Simulation summary

| Crystal | Space group | System | Method | Remark | Result | lab value |
|---|---|---|---|---|---|---|
| Ni₉H | I4̄m2, no. 119 | - | r2SCAN | - | mass density 8.98 g/cc; energy above the convex hull of competing phases 45 meV/atom; E_coh per atom 4.38 eV atom⁻¹; N(EF) 1.26 per eV per atom | - |
| 1:2 ordered perovskite barium zinc tantalate | - | - | r2SCAN | - | V/N 14 Å^3/atom | - |
| La₂AuTl | Pmma, no. 51 | - | r2SCAN | - | calculated electronic band gap 0.0 eV | - |
| La₄PdO₇ | C2/m, no. 12 | - | PBE | - | mass density 6.80 g/cc; energy above the convex hull of competing phases 24 meV/atom; E_coh per atom 6.47 eV atom⁻¹ | - |
| caesium sulphide (Cs₂S) | P4₂/mnm, no. 136 | - | r2SCAN+rVV10 | - | mass density 3.10 g/cc; energy above the convex hull of competing phases 162 meV/atom; E_coh per atom 2.66 eV atom⁻¹ | Cs2S (Pnma): density = 4.19 g/cm³ (direct density measurement), cohesive energy = 2.74 eV per atom (heats of formation) |
| AlP₂ | Pa3̄, no. 205 | - | r2SCAN | - | heat of formation -0.3 eV atom⁻¹ | - |
| CdMn₃S₄ | I4̄2m, no. 121 | - | r2SCAN | - | energy gain of the lowest magnetic state found (collinear or noncollinear) over the trial's own order 12.6 meV per magnetic atom; energy gain of noncollinear order at fixed geometry 14.2 meV per magnetic atom; angle between moments on the nearest non-collinearly aligned neighbours 122 °; stabilisation energy of non-collinear magnetic order with respect to the lowest-energy collinear order 12.6 meV per magnetic atom; noncoplanar energy gain ΔE vs. the lowest collinear or coplanar spin arrangement 0.0 meV per magnetic atom; EFM − E_min (minimum over collinear and non-collinear orders) 146 meV per magnetic atom | - |
| 1T-HfS2 | P-3m1 | - | vdW-DF3-opt2 | - | calculated electronic band gap 0.8 eV | band gap = 2.01 eV (CdI2-type layered hexagonal, single crystal, 300 K, optical absorption) |
| LiCoCu₂ | P6̄m2, no. 187 | - | r2SCAN | - | heat of formation 0.1 eV atom⁻¹ | - |
| NaTi₂O₄ | Imma, no. 74 | - | r2SCAN | - | mass density 3.85 g/cc; energy above the convex hull of competing phases 87 meV/atom; E_coh per atom 6.06 eV atom⁻¹; N(EF) 0.23 per eV per atom | - |
| CsMnF₄ | P4/n, no. 85 | - | r2SCAN | the magnetic order is undecided | maximum on-site magnetic moment 3.24 μB; μ_0M_s 0.47 T; lowest energy among non-FM spin configurations, referenced to FM 0.0 meV per magnetic atom | ordered moment = 4 μB (for Mn, 2.2 K, neutron powder diffraction) |
| LiBaInSb₂ | I4̄m2, no. 119 | element: Ba | r2SCAN+rVV10, harmonic | - | single-axis r.m.s. atomic displacement √⟨u²⟩ of Ba at T = 298 K (r2SCAN meta-GGA) 0.140 Å | - |